NaHClBr [Cm, monoclinic]
functional: mTASK
hole effective mass m_h* harmonically averaged over directions: 2.454 mₑ

RhLiCu4 [F-43m]
functional: DFT (PBEsol)
bulk modulus B: 140 GPa

Cd3MgTe4 [P3m1, trigonal], lattice fixed to that of MgZn3Te4
functional: DFT (PBEsol)
remark: without LO-TO splitting
highest phonon wavenumber at q = 0 (without LO–TO splitting): 315 1/cm

Pd2Rb3CsH8 [P-4, tetragonal]
functional: DFT (PBEsol)
bulk modulus B: 14 GPa

ZnHgCdMg2S5 [Cm, monoclinic]
functional: SevenNet-l3i5 (machine-learned potential)
average volume per atom: 23.8 Å³/atom

TiGe3O8 [C222, orthorhombic]
functional: PET-MAD-S 1.6 (machine-learned potential)
isotropic average of the lattice thermal conductivity tensor at 300 K: 17.98 W/m-K
average κ_L at 300 K (isotopically pure): 18.38 W/m-K

Ti3Zr3Si2P [P-62m, hexagonal]
functional: DFT (PBEsol)
E_f: -1.03 eV per atom

Ti3FeAl4 [P4/mmm]
functional: r2SCAN meta-GGA
lowest ω_opt(Γ) (< 0 if imaginary): 112.0 1/cm

TiCdTeO6 [P312, trigonal]
functional: B3LYP
bulk modulus B: 118 GPa

AlPdRh2 [P4/mmm, tetragonal]
functional: MACE-MPA-0 (machine-learned potential)
G_VRH: 68.96 GPa
E_VRH: 184.3 GPa
C11: 237.4 GPa
C12: 158.3 GPa
C13: 165.5 GPa
C33: 234.5 GPa

InPd3Au2 [P-6m2, hexagonal]
functional: SevenNet-l3i5 (machine-learned potential)
average volume per atom: 17.7 Å³/atom

BaRuIrGe2 [I-4m2]
functional: SevenNet-0 (machine-learned potential)
average volume per atom: 21.8 Å³/atom

BiCa3BrCl2 [P4/mmm, tetragonal]
functional: GAM
remark: without LO-TO splitting
highest phonon wavenumber at q = 0 (without LO–TO splitting): 225 1/cm

Li2Tl2STe3 [C2]
functional: DD-r2SCANH+SOC
theoretical band gap: 1.38 eV

Hg4Cd2STe5 [P3m1, trigonal], uniaxially strained by +1.5% along [1-100], zero transverse strain
functional: SOGGA
strain energy per atom: 1.273 meV per atom
uniaxial stress (+ tensile, − compressive): 0.938 GPa

ZrNiGeSi [Pmn21]
functional: r2SCAN meta-GGA
density of electronic states g(E) within roughly 0.2 eV on either side of the Fermi level: 0.258 states/eV per atom

AlGa3P4 [P-4m2, tetragonal]
functional: N12
average volume per atom: 19.8 Å³/atom

cubic double perovskite strontium aluminum niobate, +1.5% strain applied along the [111] axis
functional: r2SCAN meta-GGA
static ε_r: 27.0
experimental value: unstrained Sr2AlNbO6 (Fm-3m): static permittivity = 18.7 (polycrystal, 90 K, capacitance bridge)

CdCu2GeS2Se2 [Fmm2, orthorhombic]
functional: DFT-LDA
theoretical lowest direct bandgap: 0.169 eV

GaZnHfMg [Pmmm, orthorhombic]
functional: r2SCAN+SOC
density of electronic states g(E) within roughly 0.2 eV on either side of the Fermi level: 0.312 states/eV per atom
mean carrier speed at the Fermi energy: 6.584 10⁵ m/s

Cs2K3NaH4F2 [C2]
functional: DFT (PBEsol)
remark: doubtful
hole effective mass m_h* harmonically averaged over directions: 1.980 mₑ

1T-platinum diselenide [P-3m1, trigonal], +1.5% strain applied along the [11-20] axis
functional: LAK
density of electronic states g(E) within roughly 0.2 eV on either side of the Fermi level: 0.112 states/eV per atom

Hf4Mg2CN [P-3m1, trigonal]
functional: DFT (PBEsol)
average volume per atom: 17.4 Å³/atom

Ta3V [P2/m]
functional: DFT (PBEsol)
intrinsic resistivity at 300 K: 22.9 μΩ·cm